{"compound": "Mn3GeC", "space_group": "I4/mcm", "system": "O(C) center, 1 in every 8 substituted", "method": "PBEsol+DMFT", "largest long-lived d-shell local moment in the paramagnetic state [μ_B]": 1.542, "largest instantaneous d-shell moment m_inst [μ_B]": 2.503}
{"compound": "Zr3CN2", "space_group": "P-6m2", "method": "HSE12s", "density of states within about 0.4 eV of the Fermi energy [states/eV per atom]": 0.215}
{"compound": "dicobalt boride", "space_group": "I4/mcm", "method": "GGA-PBEsol", "density of states within about 0.2 eV of the Fermi energy [states/eV per atom]": 1.049, "spin polarization near E_F [%]": -49.29, "maximum local spin moment [μ_B]": 0.961, "experiment": "ordered moment 0.764 μB (for Co, saturation magnetization)"}
{"compound": "intermetallic MnFe3PtPd", "space_group": "Pmm2", "system": "(110) surface plane, 4.3 Å thin film", "method": "vdW-DF", "remark": "doubtful: it includes the strain energy of another functional's geometry", "E_surf [J m-2]": 1.67}